Simulation summary

When LiInTe2 [R3m] is calculated with GGA-PBEsol, the volume is 31.8 Å³/atom.

We ran PW91 on monoclinic GaAlO3 [Cm] and found that its volume is 10.5 Å³/atom.

We ran MACE-MPA-0 (machine-learned potential) on SnSi4 [Cm] (-2.4% biaxial strain in the (001) plane) and found that its volume is 22.5 Å³/atom.

When monoclinic MgSn5O6 [Cm] is calculated with MACE-MPA-0+D3(BJ) (machine-learned potential), the volume is 17.9 Å³/atom.

When hexagonal GaS [P-6m2] (+1.5% (0001) biaxial strain) is calculated with DFT-LDA, the volume is 21.1 Å³/atom. In the lab, unstrained GaS (P63/mmc) shows a volume of 21.57 Å³/atom (diffraction).

When RuV2NbO8 [Cm] (+0.75% uniaxial strain along [001]) is calculated with GGA-PBEsol, the volume is 12.0 Å³/atom.

When Zr2TiSSe5 [Cm] (at 4 GPa) is calculated with r2SCAN+D3(BJ), the volume is 21.8 Å³/atom.

We ran SevenNet-l3i5 (machine-learned potential) on FeNiB2 [Imma] and found that its volume is 8.1 Å³/atom.

We ran r2SCAN meta-GGA on monoclinic Au3In2Ag [C2/m] and found that its volume is 19.7 Å³/atom.

When La2Mn2O3Se2 [I4/mmm] is calculated with GGA-PBEsol, the volume is 17.1 Å³/atom.

We ran GGA-PBE on rhombohedral TiNbCN [R3m] and found that its volume is 10.5 Å³/atom.

We ran BLYP on PdAuSn2 [P-3m1] and found that its volume is 24.0 Å³/atom.

We ran PET-OMat-S (machine-learned potential) on tetragonal InGa3Al2P6 [P-4m2] (-2% (110) biaxial strain) and found that its volume is 21.3 Å³/atom.

When trigonal Li6In5Al [P3m1] is calculated with GGA-PBE, the volume is 19.6 Å³/atom.

We ran GGA-PBE on rhombohedral Ge2SeTe [R-3m] and found that its volume is 24.9 Å³/atom.

When tetragonal TaP [I41md] is calculated with r2SCAN meta-GGA, the volume is 15.8 Å³/atom.